Simulation summary

HSE06@PBE predicts that ZrSi$_5$N$_8$ (Pm) has a calculated band gap E$_g$ of 4.01 eV.

vdW-DF-C09 gives Zr$_2$WMoS$_8$ (P3m1) (at 1 GPa) a calculated band gap E$_g$ of 0.00 eV.

Experimentally, unstrained LiGaO2 (orthorhombic, Pna21) has a band gap of 5.6 eV. GW (G0W0 from PBE) predicts that α-LiGaO2 (R-3m) (+2.4% uniaxial strain along [11-20]) has a calculated band gap E$_g$ of 5.89 eV.

Measurements on unstrained ZrO2 (P21/c) find a band gap of 5.5 eV. mBJ gives m-zirconium oxide (ε$_{biax}$ = -2.25% in the (010) plane, all other strains zero) a calculated band gap E$_g$ of 4.95 eV.

In experiments on MgZn2O3 (alloy, P63mc), the band gap is 3.99 eV (film, optical transmission). PBE0@PBE gives MgZn$_2$O$_3$ (P6$_3$mc) a calculated band gap E$_g$ of 3.94 eV.

In the lab, HgIn2Te4 (phase not stated) shows a band gap of 0.9 eV (indirect). revTPSS predicts that HgIn$_2$Te$_4$ (C2) has a calculated band gap E$_g$ of 0.72 eV.

DFT-LDA gives Co$_2$NiSi$_6$ (I4/mmm) (-2.4% isotropic strain within the (001) plane) a calculated band gap E$_g$ of 0.00 eV.

Measurements on unstrained Ga0.5In0.5As (alloy, F-43m) find a band gap of 0.75 eV. PBE0 gives InGaAs$_2$ (Cm) (+2.4% uniaxial deformation along [010]) a calculated band gap E$_g$ of 1.28 eV.